1. low quartz (silicon dioxide): DFT-r2SCAN shear modulus (Hill average) 43.80 GPa, Young's modulus (Hill average) 94.72 GPa, elastic constant C11 85.31 GPa, elastic constant C12 8.75 GPa, elastic constant C13 11.81 GPa; vs measured: shear modulus = 45 GPa (quartz), Young's modulus = 76 GPa (quartz, single crystal, whisker, along whisker axis), C11 = 86.7 GPa (quartz, single crystal, 293 K), C12 = 6.7 GPa (α (trigonal), single crystal, 298 K), C13 = 11.91 GPa (quartz, trigonal, single crystal, 298 K)
2. Zn4SSeTe2 (space group P3m1): DFT (LDA) hole mass (harmonic mean over directions) 0.231 m_e
3. PbSn (space group P4/mmm): DFT-r2SCAN calculated band gap 0.00 eV
4. rhombohedral NaLiSbNbS₆ (space group R3), uniaxially strained by +3% along [0001]: DFT-PBE energy relative to the unstrained cell 1.530 meV/atom, uniaxial stress, positive in tension 0.703 GPa
5. tetragonal Hf₂Au (space group I4/mmm), uniaxially strained by -0.75% along [100]: DFT-PBEsol volume 19.9 Å³/atom; vs measured: unstrained Hf2Au (I4/mmm): volume = 20.19 Å³/atom (diffraction)
6. tetragonal ReGe₂ (space group I4/mmm): DFT-PBEsol lowest optical phonon at the zone centre (negative if imaginary) 154.3 cm⁻¹
7. hexagonal LaAl₂ (lanthanum dialuminide) (space group P6/mmm): DFT-PBEsol density of states within about 0.2 eV of the Fermi level 0.555 states/eV per atom, mean Fermi velocity 4.579 10⁵ m/s
8. trigonal Ta₂Nb₃VN₆ (space group P3m1), +3% [11̄00] uniaxial strain, lateral dimensions fixed: DFT-PBEsol mean distance to the nearest neighbour 2.194 Å, shortest distance from N to its first shell of neighbours 2.127 Å, longest distance from N to its first shell of neighbours 2.248 Å
9. orthorhombic K₂SnBr₃I₃ (space group Fmm2): DFT-PBE lowest optical phonon at the zone centre (negative if imaginary) -36.77 cm⁻¹
10. TiCo2Al (space group P4/mmm), -4.5% uniaxial strain along [001], other dimensions held: DFT-PBEsol density of states within about 0.2 eV of the Fermi level 0.703 states/eV per atom, mean Fermi velocity 2.799 10⁵ m/s, spin polarisation near the Fermi level -0.76 %, largest spin moment on one atom 0.305 μB, uniaxial stress, positive in tension -14.99 GPa; vs measured: unstrained TiCo2Al (Fm-3m): ordered moment = 0.35 μB (for Co)
11. orthorhombic Zr₃GeO₈ (space group Pmmm): HSE06@PBE calculated band gap 3.12 eV
12. tetragonal CuIn₂PS₂ (space group I4̄m2), under an applied pressure of 4.5 GPa: DFT-PBEsol lattice constant a 3.948 Å, lattice constant c 16.24 Å, density 5.094 g/cm³, mean distance to the nearest neighbour 2.363 Å, shortest distance from In to its first shell of neighbours 2.463 Å, longest distance from In to its first shell of neighbours 2.472 Å
13. rhombohedral GaAl₆As₆P (space group R3m): DFT-PBE formation energy -0.48 eV/atom
14. MnCoAs4 (space group P2/m), +2% biaxial strain in the (001) plane: DFT (LDA) density of states within about 0.2 eV of the Fermi level 0.568 states/eV per atom, spin polarisation near the Fermi level -55.70 %, largest spin moment on one atom 0.644 μB
15. orthorhombic HfTaSi₂ (space group Pmmm): SCAN density of states within about 0.2 eV of the Fermi level 0.456 states/eV per atom, mean Fermi velocity 6.448 10⁵ m/s
16. fluorite-type PtIn₂, (001) in-plane biaxial strain of +1%: PET-OMat-S (machine-learned potential) volume 22.7 Å³/atom; vs measured: unstrained PtIn2 (Fm-3m): volume = 21.48 Å³/atom (diffraction)
17. trigonal Sc₅GaN₆ (space group P3̄m1): DFT-r2SCAN elastic Debye temperature 805.8 K
18. rhombohedral ordered In₀.₅Ga₀.₅S (space group R3m): PBE+D3(BJ) volume 23.7 Å³/atom
19. trigonal Cu₂CdSiO₄ (space group P3̄m1): SevenNet-l3i5 (machine-learned potential) shear modulus (Hill average) 18.08 GPa, Young's modulus (Hill average) 51.83 GPa, elastic constant C11 137.7 GPa, elastic constant C12 94.64 GPa, elastic constant C13 121.3 GPa, elastic constant C33 337.6 GPa
20. magnesium metasilicate perovskite, uniaxially strained by -0.75% along [100]: DFT (LDA) mean electron effective mass 0.44 m_e
21. In3GaN4 (space group Cm), +1.2% biaxial strain in the (001) plane: DFT-PBE volume 15.1 Å³/atom
22. Pt2Mo-type VNi₂ (space group Immm): DFT-PBE formation energy -0.24 eV/atom
23. GeMg2Se3 (space group P-3m1): DFT-PBE lowest optical phonon at the zone centre (negative if imaginary) 51.70 cm⁻¹
24. monoclinic GeSSe (space group Cc), uniaxially strained by -2% along [001]: DFT-PBEsol energy relative to the unstrained cell 1.206 meV/atom, uniaxial stress, positive in tension -0.746 GPa
25. hexagonal Pd₆Ge₂Si (space group P6̄2c): DFT-PBE volume 15.1 Å³/atom
26. ScGe2SbTe5 (space group P3m1): B3LYP (remark: doubtful: the step to a band edge, which was taken from another method's bands, may not hold here) calculated smallest direct gap 1.130 eV
27. orthorhombic NiCu₂Sn (space group Pmmn): DFT-PBEsol density of states within about 0.2 eV of the Fermi level 0.422 states/eV per atom
28. In4N3P (space group P-43m): PET-OMAD-S (machine-learned potential) (remark: without LO-TO splitting) highest zone-center phonon frequency 490 cm-1
29. rhombohedral AgSn (space group R3̄m): DFT (LDA) formation energy 0.10 eV/atom
30. monoclinic Nb₂O₅ (niobia) (space group P2₁/m), uniaxially strained by +2.4% along [100]: HSE06@PBE calculated band gap 4.56 eV; vs measured: unstrained Nb2O5 (amorphous): band gap = 3.4 eV
31. rhombohedral ordered Na₀.₅Li₀.₅Ta₀.₅Nb₀.₅O₃ (space group R3), (0001) in-plane biaxial strain of +3.6%: HSE06@PBE calculated band gap 4.88 eV
32. monoclinic ordered Zr₀.₄Ti₀.₆N (space group C2/m), (001) in-plane biaxial strain of +1.5%: DFT-PBE lattice constant a 10.49 Å, lattice constant b 3.155 Å, lattice constant c 7.601 Å, density 6.033 g/cm³, mean distance to the nearest neighbour 2.148 Å, shortest distance from Ti to its first shell of neighbours 2.126 Å